First-principles data

CsKCa2P2 [Pmmm] by SCAN -> average DOS within approximately ±0.2 eV of the Fermi level 0.276 states/eV per atom
SrMn2Nb2O9 [Cmc21, no. 36] by PBE+U -> ΔH_f -2.69 eV atom⁻¹
RuNiAl2 [P4mm], +1.5% uniaxial strain along [001] by RPBE -> calculated band gap E_g 0.00 eV
Sc2GaAl3N6 [C2/m, no. 12] by GGA-PBE -> mean distance between the gallium site and the 6 closest atoms 2.112 angstrom
rutile germanium dioxide [P42/mnm, no. 136], uniaxial strain ∥ [100]: +1.6%, transverse dimensions constant by GGA-PBE -> electron effective mass m* 0.20 m0
WMoO6 [P4cc, no. 103] by GGA-PBEsol -> V/N 13.5 Å3/atom
Sn3SiO8 [Cmmm, no. 65], uniaxial strain ∥ [001]: +3%, transverse dimensions constant by GGA-PBE (remark: doubtful) -> relative permittivity ε_r (electronic contribution, averaged over directions) 4.913, isotropically averaged refractive index n(λ → ∞) 2.216
MgCd2HgSe4 [Cm, no. 8] by r²SCAN -> electron effective mass m* 0.10 m0
HgLi3 [I4/mmm] by vdW-DF-cx -> mean Fermi velocity ⟨v_F⟩ 8.038 10⁵ m/s
Ag2ZnV2F14 [C2/m, no. 12] by PBE+U -> unit-cell edge length a 8.830 angstrom, unit cell dimension b 6.497 angstrom, cell length c 9.065 angstrom, lattice angle β of the conventional cell 90.90 degrees
CaCuOS [Pmmm, no. 47] by GGA-PBE -> ΔH_f -1.19 eV atom⁻¹
HfZrS4 [C2/m, no. 12], (100) biaxial strain, ε = -0.5% by PET-OMat-S+D3(BJ) (machine-learned potential) -> E_strained − E_unstrained 0.546 meV per atom, mean in-plane stress σ_∥ (positive = tensile) -0.801 GPa
TaS (tantalum monosulfide) [Pnma, no. 62] by PET-MAD-S 1.6 (machine-learned potential) -> ΔH_f -0.91 eV atom⁻¹
nisbite (nickel diantimonide), (010) biaxial strain, ε = -1.5% by r²SCAN -> V/N 20.6 Å3/atom [expt.: unstrained NiSb2 (Pnnm): volume 20.95 Å³/atom (diffraction)]
wurtzite aluminum nitride [P63mc, no. 186], applied [0001]–[1-100] shear of +2.25% by MEAM (force field) -> E_strained − E_unstrained 1.135 meV per atom, shearing stress 1.545 GPa
Al2O3 (alumina) [R-3, no. 148] by GGA-PBEsol -> bulk modulus B_0 198 GPa [expt.: Al2O3 (phase not stated): bulk modulus 252 GPa (300 K, isothermal)]